Simulation summary

Calculations on Hf1 S2 Se2 Te2 Zr2 (space group C2) with rVV10 yield a formation energy per atom of -1.26 eV per atom.
With DFT (PBE), we obtain for In1 O3 Sc1 (space group C2/m) (remark: doubtful: it includes the strain energy of another functional's geometry) a formation energy per atom of -2.44 eV per atom.
With RPBE, we obtain for Al1 Nb4 Te8 (space group F-43m) (remark: doubtful: it includes the strain energy of another functional's geometry) a formation energy per atom of -0.44 eV per atom.
Calculations on In2 O3 (space group Pbcn) with DFT (PBE) yield a formation energy per atom of -1.54 eV per atom. In experiments on In2 O3 (Ia-3), the formation enthalpy is -221.3 kcal/mol (298 K).
Calculations on As2 Ga2 In2 P1 Sb1 (space group Pm) with r2SCAN meta-GGA (remark: doubtful: it includes the strain energy of another functional's geometry) yield a formation energy per atom of -0.34 eV per atom.
Calculations on Ta5Nb2C7 (space group C2/m) with PET-MAD-S 1.6 (machine-learned potential) yield a formation energy per atom of -0.73 eV per atom.
With optB88-vdW, we obtain for O3 Pb1 S1 (space group Pnma) (remark: doubtful: it includes the strain energy of another functional's geometry) a formation energy per atom of -1.54 eV per atom. Experimentally, it has a formation enthalpy of -657 kJ/mol (298.15 K).
Calculations on Al9 Ba1 Fe2 (space group P6/mmm) with r2SCAN meta-GGA (remark: doubtful: it includes the strain energy of another functional's geometry) yield a formation energy per atom of -0.27 eV per atom.
Calculations on Al1 As5 Ga1 In4 P1 (space group Cm) with DFT (PBE) yield a formation energy per atom of -0.30 eV per atom.
With r2SCAN+rVV10, we obtain for Al2 Ga1 In3 S3 Se3 (space group Cm) (remark: doubtful: it includes the strain energy of another functional's geometry) a formation energy per atom of -0.76 eV per atom.
With PBE+D3, we obtain for Ag2 Ba2 Bi1 P1 (space group P-6m2) (remark: doubtful: it includes the strain energy of another functional's geometry) a formation energy per atom of -0.65 eV per atom.
With rVV10, we obtain for P2 Te6 Ti1 V1 (space group C2) a formation energy per atom of -0.15 eV per atom.
Calculations on Hf5 Si8 Ta3 (space group Pmm2) with DFT (PBE) yield a formation energy per atom of -0.36 eV per atom.
Calculations on LaY3Al4O12 (space group Im-3m) with r2SCAN meta-GGA yield a formation energy per atom of -3.54 eV per atom.
Calculations on CuPt-ordered InGaP2 with LAK (remark: doubtful: it includes the strain energy of another functional's geometry) yield a formation energy per atom of -0.47 eV per atom.
With DFT (PBE), we obtain for Nb1 Ru3 Ta2 (space group P4/mmm) a formation energy per atom of -0.30 eV per atom.
Calculations on 2H-SiC with MACE-MPA-0 (machine-learned potential) yield a formation energy per atom of -0.27 eV per atom. When SiC (phase not stated) is measured, the formation enthalpy is -65.3 kJ/mol (298 K).
With DFT (PBEsol), we obtain for B3 Ga1 P4 (space group P-43m) a formation energy per atom of -0.22 eV per atom.
Calculations on wolframite InTaO4 with BLYP (remark: doubtful: it includes the strain energy of another functional's geometry) yield a formation energy per atom of -2.41 eV per atom.
Calculations on Al1 B2 Ga3 P6 (space group Cm) with DFT-LDA (remark: doubtful: it includes the strain energy of another functional's geometry) yield a formation energy per atom of -0.28 eV per atom.
With AM05, we obtain for Cu1 F1 P1 Sn1 (space group P4/mmm) a formation energy per atom of -0.61 eV per atom.
Calculations on CrB-type NiB with DFT (PBE) yield a formation energy per atom of -0.24 eV per atom. In the lab, NiB (Cmcm) shows a formation enthalpy of -46 kJ/mol (quoted from thermochemical reference data).
With optB86b-vdW, we obtain for a two-dimensional (2D) nanosheet of Mo1 S4 W1 (space group C2/m) (1-layer-thick film) (remark: doubtful: it includes the strain energy of another functional's geometry) a formation energy per atom of -0.95 eV per atom.
Calculations on Fe6CoPdNi2 (space group P4mm) with DFT (PBEsol) yield a formation energy per atom of 0.03 eV per atom.